SnO2 in P21/c / DD-r2SCANH / computed smallest valence-to-conduction band gap at the same k-point 3.686 eV; vs experiment: SnO2 (rutile, P42/mnm): band gap = 3.8 eV (powder, UV-vis-NIR diffuse reflectance)
Ta2Mn2Ir3Rh in Fmmm / DFT-PBEsol / TaMnIr$_2$–TaMnRh$_2$ mixing energy (P4/mmm endmembers as reference) -2.770 meV/atom / Voigt-Reuss-Hill Poisson ratio ν$_{VRH}$ 0.273 / longitudinal sound velocity v$_l$ (polycrystalline) 5.310 km/s / polycrystalline transverse sound velocity 2.967 km/s / Debye temperature (elastic) 407.4 K